Compound & Symmetry & System & measured & Theory & Remark & Result \\
\hline
TaHf7N4 & P3m1 & - & - & mBEEF & doubtful: it includes the strain energy of another functional's geometry & energy of formation -1.24 eV per atom \\
tetragonal Ga$_3$NAs$_2$ & I$\bar{4}$m2 & - & - & PET-OMAD-S (machine-learned potential) & - & volume 18.3 Å³ per atom \\
Cd3HgZn3S7 & R3m & - & - & PBEsol & - & volume 22.4 Å³ per atom \\
Ta2CrRu & P4/mmm & - & - & HISS & without LO-TO splitting & top optical phonon 334 cm⁻¹ \\
FePd6Ru & P4/mmm & - & - & MACE-MPA-0 (machine-learned potential) & - & volume 14.9 Å³ per atom \\
monoclinic TaTiNbMo$_3$ & P2$_1$/m & - & - & PBEsol & - & energy of formation -0.09 eV per atom \\
tetragonal AgAlGeS$_4$ & I$\bar{4}$ & +2% uniaxial strain along [001] & - & TASK & - & calculated band gap 2.83 eV \\
scrutinyite (lead(IV) oxide) & - & -1.6% uniaxial strain along [001] & - & PET-OMAD-S (machine-learned potential) & - & energy relative to the unstrained cell 1.322 meV/atom; uniaxial stress, positive in tension -1.932 GPa \\
orthorhombic C$_3$H$_3$BrO$_2$ & Cmc2$_1$ & - & volume = 12.01 Å³/atom (100 K, diffraction) & HSE06+D3 & - & volume 12.3 Å³ per atom \\
triclinic C$_{12}$H$_8$N$_2$O$_4$ & P$\bar{1}$ & - & - & rVV10 & - & energy of formation -0.39 eV per atom \\
tetragonal TlAlPAs & I4$_1$md & - & - & SCAN & - & density of states within about 0.2 eV of the Fermi level 0.344 states/eV per atom \\
rhombohedral AgSn$_2$Sb & R$\bar{3}$m & -0.5% biaxial strain in the (0001) plane & - & r2SCAN & - & density of states within about 0.2 eV of the Fermi level 0.389 states/eV per atom; mean Fermi velocity 10.18 10⁵ m/s; energy relative to the unstrained cell 0.214 meV/atom; mean in-plane stress, positive in tension -0.231 GPa \\
orthorhombic mercury(II) bromide & Cmc2$_1$ & at 3 GPa & - & optB88-vdW & without LO-TO splitting & top optical phonon 180 cm⁻¹ \\
trigonal Sr$_3$Ga$_3$Ge$_2$TaO$_{14}$ & P321 & +1% biaxial strain in the (0001) plane & - & HSE06 & doubtful & hole mass (harmonic mean over directions) 3.041 m_e \\
tetragonal ordered Mg$_{0.125}$Zn$_{0.875}$Te & I$\bar{4}$2m & - & - & r2SCAN & - & lattice constant a 6.158 Å; lattice constant c 24.62 Å; density 5.345 g/cm³; mean distance to the nearest neighbour 2.659 Å \\
tetragonal PbHgS$_2$ & P4/mmm & - & - & PET-MAD-S 1.6 (machine-learned potential) & - & bulk modulus 62 GPa \\
beta-uranium disilicide & P6/mmm & +2% biaxial strain in the (10-10) plane & - & r2SCAN & - & net moment 0.79 μB per atom \\
Ag3SbO4 & P-43n & - & - & r2SCAN & - & lattice constant a 6.270 Å; density 6.863 g/cm³; mean distance to the nearest neighbour 2.075 Å \\
ScHI2 & R3m & - & - & rVV10 & - & calculated band gap 1.88 eV \\
tetragonal HfZrTi$_2$Ni$_2$Ru$_2$ & P$\bar{4}$m2 & - & - & HSE06 & - & energy of formation -0.54 eV per atom \\
rhombohedral SnBi$_2$ZrO$_6$ & R3 & - & - & r²SCAN+rVV10 & - & calculated smallest direct gap 2.307 eV \\
Ag4CuCl5 & R3m & +2.4% biaxial strain in the (0001) plane & - & HSE06 & - & lattice constant a 4.222 Å; lattice constant c 51.29 Å; density 4.231 g/cm³; mean distance to the nearest neighbour 2.545 Å; shortest distance from Cl to its first shell of neighbours 2.354 Å; longest distance from Cl to its first shell of neighbours 2.616 Å \\
rhombohedral SrNiCuSi & R3m & - & - & PBEsol & - & volume 18.6 Å³ per atom \\
orthorhombic Mg$_2$Zn$_3$S$_2$Se$_3$ & Imm2 & +2% biaxial strain in the (010) plane, other dimensions held & - & DD-r²SCANH+SOC & - & calculated band gap 3.34 eV \\